{"compound": "LuZn3PAs2", "space_group": "No. 187", "method": "PET-MAD-S 1.6 (machine-learned potential)", "volume [Å³/atom]": 24.8}
{"compound": "MoTa2VO8", "space_group": "Cm", "system": "-1% biaxial strain in the (001) plane", "method": "PET-OMat-S (machine-learned potential)", "volume [Å³/atom]": 13.7}
{"compound": "elpasolite cesium sodium lanthanum chloride", "space_group": "No. 225", "method": "PBE", "volume [Å³/atom]": 34.7}
{"compound": "B2 MgAg", "space_group": "No. 221", "system": "at 2 GPa", "method": "EAM (force field)", "volume [Å³/atom]": 19.2, "measured": "MgAg (Pm-3m) at ambient pressure: volume 18.00 Å³/atom (diffraction)"}
{"compound": "ordered Hf0.5Zr0.5S2", "space_group": "No. 59", "method": "PBEsol", "volume [Å³/atom]": 19.8}
{"compound": "VTi3Si4", "space_group": "No. 47", "method": "PBEsol", "volume [Å³/atom]": 13.8}
{"compound": "NbSe2F", "space_group": "Amm2", "method": "vdW-DF-cx", "volume [Å³/atom]": 26.9}
{"compound": "Fe3CoPt4Ni4", "space_group": "No. 25", "system": "+1% [100] uniaxial strain", "method": "PET-OMat-S (machine-learned potential)", "volume [Å³/atom]": 12.9}
{"compound": "ZrO2 (zirconium(IV) oxide)", "space_group": "No. 60", "method": "SevenNet-0 (machine-learned potential)", "volume [Å³/atom]": 13.2, "measured": "ZrO2 (P21/c): volume 11.74 Å³/atom (diffraction)"}
{"compound": "VO2", "space_group": "P21/c", "method": "PET-OMat-S (machine-learned potential)", "volume [Å³/atom]": 9.7, "measured": "volume 9.79 Å³/atom (diffraction)"}
{"compound": "TiGeSi", "space_group": "No. 43", "system": "+1% [010] uniaxial strain", "method": "PBEsol", "volume [Å³/atom]": 14.7}
{"compound": "TaCo6Ge6", "space_group": "No. 191", "method": "SevenNet-0 (machine-learned potential)", "volume [Å³/atom]": 13.1}